First-principles data

compound	space group	case	measured	theory	remark	result
PbSnS2	Amm2	-0.5% biaxial strain in the (001) plane	-	MS0	-	computed minimum vertical band gap 1.000 eV
Hf₅Fe	C2/m, #12	-	-	PBEsol	-	ρ 13.61 g/cc; average nearest-neighbour interatomic distance 2.732 angstrom; a-axis length 10.57 angstrom; cell length b 3.199 angstrom; c-axis length 7.285 angstrom; β (conventional cell) 109.9 °
1T-TiS₂	-	-	bulk modulus 45.9 GPa (by x-ray diffraction under pressure)	r2SCAN+D3(BJ)	-	bulk modulus 44 GPa
Sc₂Mn₂Ga₂C	C2/m, #12	at p = 10 GPa	-	r2SCAN	-	atomic volume 13.5 A^3/atom
ScHfNO₂	I2₁2₁2₁, #24	-	-	HSE06	-	a-axis length 5.359 angstrom; cell length b 5.670 angstrom; c-axis length 7.989 angstrom; ρ 7.372 g/cc; average nearest-neighbour interatomic distance 2.064 angstrom
double perovskite Ba₂LuRuO₆	-	-	ordered moment 2.43 μB (for Ru, with the magnetic form factor of Zr⁺, at 5 K, by neutron diffraction, on a powder)	B3LYP	-	largest on-site spin moment 2.080 μ_B
Li3MgCd4	P-4m2	-	-	PET-OMAD-S (machine-learned potential)	-	lowest zone-centre optic mode frequency (negative when imaginary) 37.38 cm⁻¹
HfNb₅CrN₇	I4mm, #107	-	-	MACE-MPA-0 (machine-learned potential)	-	lowest zone-centre optic mode frequency (negative when imaginary) 32.85 cm⁻¹
Ti₂Au₄Cd₃	P-3m1, #164	-	-	PBEsol	without LO-TO splitting	maximum zone-center phonon frequency (no LO-TO splitting) 187 cm⁻¹
Ti₃Te	Pm-3n, #223	-	-	MS-PBEl	-	formation energy -0.39 eV per atom
TiRu₂MoN₄	P-3m1, #164	at p = 6 GPa	-	r2SCAN	-	change in cell volume -1.932 %
LaYZn₂Ga₂	P-3m1, #164	-	-	SevenNet-l3i5 (machine-learned potential)	-	formation energy -0.58 eV per atom
V₂MnIr₉	P4/mmm, #123	-	-	r2SCAN	not the ground state	bulk modulus 322 GPa
Mg₂MnGa₃	R-3m, #166	-	-	SevenNet-l3i5 (machine-learned potential)	-	formation energy -0.20 eV per atom
CoMn2NbO6	P1	-	-	TM	-	largest on-site spin moment 4.032 μ_B
Rh₃Ag₂In	P4/mmm, #123	-	-	r2SCAN	-	elastic stiffness c13 148.7 GPa; elastic stiffness c33 174.3 GPa; elastic stiffness c44 101.6 GPa; largest on-site spin moment 1.065 μ_B; VRH Poisson's ratio 0.364
Nb2Se	P4/nmm	-	-	LDA	-	D(E) averaged from about 0.2 eV below to about 0.2 eV above EF 0.672 states/eV per atom
TiMnV₄Mo₂	Pmmn, #59	-1.6% biaxial strain parallel to (001)	-	r2SCAN	-	D(E) averaged from about 0.4 eV below to about 0.4 eV above EF 1.026 states/eV per atom; E_strain 6.390 meV/atom; avg. in-plane stress (+ = tension) -4.345 GPa
MnPt₂Li	Fm-3m, #225	-	-	PBEsol	not the ground state	net magnetization 1.05 μB per atom
La₂Pt₂Pd₄B	I4/mmm, #139	-1% biaxial strain parallel to (001)	-	r2SCAN	-	D(E) averaged from about 0.2 eV below to about 0.2 eV above EF 0.394 states/eV per atom; E_strain 1.967 meV/atom; avg. in-plane stress (+ = tension) -1.948 GPa
AlAuB₄	P6/mmm, #191	-	-	WC+SOC	-	D(E) averaged from about 0.2 eV below to about 0.2 eV above EF 0.150 states/eV per atom
WMn₄Al	F-43m, #216	-	-	MACE-MPA-0 (machine-learned potential)	without LO-TO splitting	maximum zone-center phonon frequency (no LO-TO splitting) 283 cm⁻¹
Ga₃AlSe₂S₂	P3m1, #156	uniaxial strain ∥ [1-100]: -1.2%	-	HSE06+D3	-	computed Eg 2.13 eV
KGaOS	Pmm2, #25	-	-	LDA	-	lowest zone-centre optic mode frequency (negative when imaginary) 64.71 cm⁻¹
delta-WN	P-6m2	+6.75% shear strain between [0001] and [1-100]	-	HSE06	-	D(E) averaged from about 0.2 eV below to about 0.2 eV above EF 0.451 states/eV per atom; mean carrier speed at the Fermi energy 7.576 10⁵ m/s; E_strain 18.94 meV/atom; shear stress τ 8.080 GPa
MnS	Fm-3m, #225	-	bulk modulus 72 GPa (alabandite, powder, isothermal, static compression)	PBEsol	not the ground state	bulk modulus 61 GPa
Zr₃S₂Se₂Te₂	P3m1, #156	-	-	LDA	doubtful: it includes the strain energy of another functional's geometry	formation energy -1.12 eV per atom
C₁₈H₁₄O₂Te₂	P-1, #2	-	-	r2SCAN+D3(BJ)	-	atomic volume 11.6 A^3/atom
AuIn2	Fm-3m	+3% biaxial strain in the (110) plane, other dimensions held	-	r2SCAN	doubtful	E_strain 16.97 meV/atom
Ta₆NbMo₅	Immm, #71	-	-	r2SCAN	-	formation energy -0.16 eV per atom
Sc₂InS	R-3m, #166	-	-	WC	-	D(E) averaged from about 0.2 eV below to about 0.2 eV above EF 0.521 states/eV per atom; mean carrier speed at the Fermi energy 3.840 10⁵ m/s
Na9NTe3	Pm-3m	-	-	PBEsol+D3(BJ)	-	formation energy -0.67 eV per atom